As measured, TaSi2 (P6422) has a volume of 14.47 Å³/atom (diffraction). At the r2SCAN level, orthorhombic tantalum disilicide (TaSi₂) [Pnma] shows a cell volume per atom of 15.2 Å3/atom. According to r2SCAN, Sr2BiBr [R-3m] has a cell volume per atom of 38.0 Å3/atom. At the r2SCAN level, cubic Cu3 Fe1 Se4 [P4̄3m] shows a cell volume per atom of 21.1 Å3/atom. According to r2SCAN, orthorhombic ordered Pd₂AgZn₀.₅Hg₀.₅ [Pmma] (periodic 2/2 multilayer) has a cell volume per atom of 15.9 Å3/atom. According to r2SCAN, orthorhombic Al1 Ga1 Te3 [Imm2] (periodic 1/1 multilayer) has a cell volume per atom of 35.8 Å3/atom. In experiments on Pd2Si (P-62m), the volume is 13.94 Å³/atom (diffraction). According to WC, Pd2Si [Fm-3m] has a cell volume per atom of 15.2 Å3/atom. At the MACE-MPA-0 (machine-learned potential) level, triclinic Co2 Fe1 Mn4 Pd4 Pt1 [P1] (periodic 2/2 multilayer) (remark: not the ground state) shows a cell volume per atom of 14.2 Å3/atom. According to WC, Pb3SnSe2S2 [Pmm2] (1 + 1 superlattice) (remark: doubtful) has a cell volume per atom of 27.1 Å3/atom. According to HSE06, ZnCdTi2O6 [R3] (2 + 2 superlattice) has a cell volume per atom of 10.8 Å3/atom. According to HSE06, hexagonal Al1 Sn1 Ti6 [P6̄m2] (periodic 1/1 multilayer) has a cell volume per atom of 17.1 Å3/atom. At the r2SCAN level, Ba4ZnCd [P4/nmm] (2 + 2 superlattice) shows a cell volume per atom of 45.2 Å3/atom. According to vdW-DF2, MnCuCo4Sn2 [P4/mmm] (1 + 1 superlattice) (remark: doubtful: it relaxed to a cell whose proportions differ from the given one's by over 8%) has a cell volume per atom of 14.5 Å3/atom. At the PET-OMat-S (machine-learned potential) level, MnCo3Ga4 [P4/mmm] shows a cell volume per atom of 12.3 Å3/atom. At the rev-vdW-DF2 level, rhombohedral Al1 Ga1 Se2 Te1 [R3m] shows a cell volume per atom of 25.3 Å3/atom. In the lab, HgSe (F-43m) shows a volume of 28.07 Å³/atom (diffraction). According to SCAN, zinc-blende mercury(II) selenide has a cell volume per atom of 29.1 Å3/atom. At the r2SCAN level, ZrSnO4 [P-4m2] (1 + 1 superlattice) shows a cell volume per atom of 11.5 Å3/atom. In the lab, CeO2 (Fm-3m) shows a volume of 13.19 Å³/atom (295 K, diffraction). According to r2SCAN0, ceria (ceric oxide) [Fm3̄m] has a cell volume per atom of 13.0 Å3/atom. According to r2SCAN, Zr6SnPb [P-3m1] (2 + 2 superlattice) has a cell volume per atom of 22.6 Å3/atom. At the HSE06 level, cubic Hf1 Hg1 Ni4 [F4̄3m] shows a cell volume per atom of 13.2 Å3/atom. According to PBEsol, MgCdTeSe [Cm] (4 + 4 superlattice) has a cell volume per atom of 24.0 Å3/atom. At the PBEsol level, monoclinic Bi1 Cl2 O4 Pb1 Sb1 Sn1 [Cm] (periodic 2/2 multilayer) shows a cell volume per atom of 18.4 Å3/atom. According to HSE06, hexagonal aluminium diboride (AlB₂) [P6/mmm] has a cell volume per atom of 8.5 Å3/atom. According to PBEsol, orthorhombic Bi1 Ge1 S2 Sc1 Te2 [Imm2] (periodic 3/3 multilayer) has a cell volume per atom of 26.6 Å3/atom. According to HSE06, trigonal Cr1 N1 V1 [P31m] (periodic 1/1 multilayer) has a cell volume per atom of 9.7 Å3/atom.